Si1 Zr2 [Pnma, no. 62], +1.2% biaxial strain in the (001) plane
functional: r²SCAN
mean atomic volume: 20.1 Å³/atom
expt.: unstrained Si1 Zr2 (I4/mcm): volume = 19.29 Å³/atom (diffraction)

C1 N1 [Pnnm, no. 58], at 16 GPa
functional: HSE
mean atomic volume: 5.8 Å³/atom

Ba2 O12 Pd2 Se1 Te1 [C2, no. 5]
functional: HSE
calculated min. direct gap: 3.343 eV
hole effective mass (harmonic mean over directions): 2.560 m0

Ge3 Mo1 V4 [I4/mcm, no. 140]
functional: vdW-DF-cx
near-Fermi-level density of states (DOS, window half-width ≈ 0.4 eV): 0.730 states/eV per atom

Al1 Pd3 [Pm3̄m, no. 221]
functional: HSE
calculated electronic band gap: 0.00 eV

Ge2 Mn2 Yb1 [I4/mmm, no. 139]
functional: SCAN+rVV10
remark: not the ground state; 4f moments left out
net magnetic moment μ: 1.53 μB/atom

C₆H₂I₄ [P2₁/c, no. 14]
functional: rVV10
remark: without LO-TO splitting
ω_max(Γ): 3090 cm^-1

Ag1 Au1 Cs6 O2 [P6̄m2, no. 187]
functional: TM
mean atomic volume: 37.0 Å³/atom